Computed values

According to GGA-PBEsol, the neutral point defect K$_{i}$ in KCu$_{4}$S$_{3}$ (P4/mmm, no. 123) (supercell of 32 atoms) (remark: doubtful) has a density of states within about 0.4 eV of the Fermi level of 0.336 states/eV per atom. At the RPBE level, the neutral point defect Vac$_{N}$ (next to 5 Nb and 1 Ta) in ordered Ta$_{0.25}$Nb$_{0.75}$N (Pmm2, no. 25) (supercell of 32 atoms) shows a calculated gap between filled and empty levels of 0.000 eV. At the GGA-PBE level, the point defect Ge$_{Bi}$ in CuAu-type NaBi (25% Ge doping) shows a density of states within about 0.4 eV of the Fermi level of 0.344 states/eV per atom. According to HSE06@PBE, the (11$\bar{2}$0) facet of CdPbSSe (R3m, no. 160) (t$_{film}$ = 6.1 Å) has an electron affinity of 2.89 eV. At the GGA-PBEsol level, a slab model of the (001) surface of TiMo (thickness ≈ 10 Å, indexed as {211} in the underlying cubic cell, Hf substituted for the outermost Ti) shows a calculated band gap of 0.00 eV. At the GGA-PBEsol level, FeB-type ZrSi shows a volume of 17.3 Å³/atom. Experiment gives it a volume of 17.41 Å³/atom (diffraction). According to GGA-PBEsol, the (110) surface of chalcopyrite InGaP2 (I-42d) (6.0 Å film) has an electron affinity of 4.79 eV. At the rev-vdW-DF2 level, Br substituting for S (site 3 of 3) in Hf2ZrS3Se3 (P3m1) (1 in 12) shows a substitution energy of 0.33 eV.